Simulation summary

compound	symmetry	system	theory	result	experimental value
SnZnTe2	I4/mcm	-	SCAN	electronic density of states near the Fermi level (within about 0.2 eV) 0.418 states/eV per atom	-
Sc₃V₃Tl₂C₂	P4̄m2, #115	-	r2SCAN	electronic density of states near the Fermi level (within about 0.2 eV) 0.408 states/eV per atom; spin polarisation near the Fermi level 34.38 %; maximum spin magnetic moment on a single atom 1.919 μB	-
hcp Co	-	-	PBEsol	electronic density of states near the Fermi level (within about 0.2 eV) 0.852 states/eV per atom; spin polarisation near the Fermi level -62.55 %; maximum spin magnetic moment on a single atom 1.553 μB	ordered moment = 1.71 μB (powder, for Co)
ordered Zr₀.₅Ti₀.₅N	R3̄m, #166	-	LDA	electronic density of states near the Fermi level (within about 0.2 eV) 0.403 states/eV per atom; average band velocity magnitude at E_F 6.561 10⁵ m/s	-
Sc2BiRuO6	R3	-	PBEsol	electronic density of states near the Fermi level (within about 0.2 eV) 0.471 states/eV per atom; spin polarisation near the Fermi level -96.76 %; maximum spin magnetic moment on a single atom 0.755 μB	-
FePd₂PtNi₄	P4mm, #99	-	r2SCAN	electronic density of states near the Fermi level (within about 0.2 eV) 0.960 states/eV per atom; spin polarisation near the Fermi level -67.99 %; maximum spin magnetic moment on a single atom 3.251 μB	-
PtCoGeSi	Pm, #6	at 7.5 GPa	PBEsol	electronic density of states near the Fermi level (within about 0.2 eV) 0.248 states/eV per atom	-
FeBr2	-	sheet, +1% biaxial strain in its plane	PBEsol	electronic density of states near the Fermi level (within about 0.2 eV) 0.894 states/eV per atom; spin polarisation near the Fermi level -100 %; maximum spin magnetic moment on a single atom 3.456 μB; E_strain 1.121 meV per atom; avg. in-plane σ_2D (tension > 0) 0.488 N/m	-